When the indium gallium aluminum antimonide InGa₃Al₂Sb₆ (space group Cm) is calculated with HSE, the E_f is -0.25 eV/atom.

When ZnGePAs (space group Cc) is calculated with r²SCAN, the volume per atom is 21.2 Å³/atom.

We ran DFT-LDA on Cs₄Rb₂PAs (space group P6̄m2) (remark: doubtful: it includes the strain energy of another functional's geometry) and found that its E_f is -0.31 eV/atom.

When ordered SnS₀.₂₅Se₀.₇₅ (space group R3̄m) is calculated with rev-vdW-DF2, the volume per atom is 27.7 Å³/atom.

We ran r²SCAN on Sc₃Pt₂Al intermetallic (space group Immm) ((001)-plane biaxial strain: -1%) and found that its longest Al bond length in the first coordination shell is 3.140 Å and its (001) out-of-plane strain is 0.947 %.

When the zinc lanthanum ruthenium germanide ZnLaRu₂Ge₂ (space group P4mm) is calculated with GGA-PBEsol (remark: without LO-TO splitting), the maximum zone-center phonon frequency (no LO-TO splitting) is 287 cm⁻¹.

When Ni₃In intermetallic (space group I4/mmm) is calculated with r²SCAN, the phonon-limited basal-plane resistivity at 300 K is 11.83 μΩ cm, the phonon resistivity ρph parallel to c at T = 300 K is 7.245 μΩ cm, the λ is 0.162 and the electronic MFP λe (T = 300 K) is 11.25 nm. Measurements on Ni3In (P63/mmc) find a resistivity of 142 μΩ cm (film, 20 nm, in the basal plane, 300 K).

We ran r²SCAN on the titanium rhodium germanide TiRhGe (space group P6̄2m) and found that its E_f is -0.82 eV/atom.

When MgHgZn2Te4 (space group I-4) is calculated with r²SCAN (remark: without LO-TO splitting), the maximum zone-center phonon frequency (no LO-TO splitting) is 249 cm⁻¹.

When WMoAl10 (space group P312) is calculated with r2SCAN+rVV10, the volume per atom is 15.0 Å³/atom.

When CdAg₆Al intermetallic (space group P4/mmm) is calculated with HSE, the density of states N(E) averaged over approximately EF ± 0.2 eV is 0.266 states/eV per atom.

When LaZn2InGe (space group Imm2) is calculated with DFT-LDA, the E_f is -0.43 eV/atom.

We ran HSE on BeZnGe₂N₄ (space group I4̄) (under 1.5 GPa) and found that its theoretical VBM–CBM gap is 3.87 eV.

We ran GGA-PBEsol on Na2HgCl4 (space group Cmmm) (remark: doubtful) and found that its directional harmonic mean hole mass ⟨1/mh*⟩⁻¹ is 2.146 m₀.

When CsKPdI₂Cl₂ (space group P2/m) is calculated with HISS, the speed of sound (shear waves, polycrystal) is 1.226 km s⁻¹ and the ΘD (elastic) is 120.3 K.

When TlHfS₂Cl (space group P2₁/m) (+3% uniaxial deformation along [010]) is calculated with r²SCAN, the minimum optical phonon frequency ω_min at the Γ point (imaginary modes negative) is 26.18 cm⁻¹, the average high-frequency dielectric constant is 5.804 and the long-wavelength index of refraction (isotropic average) is 2.409.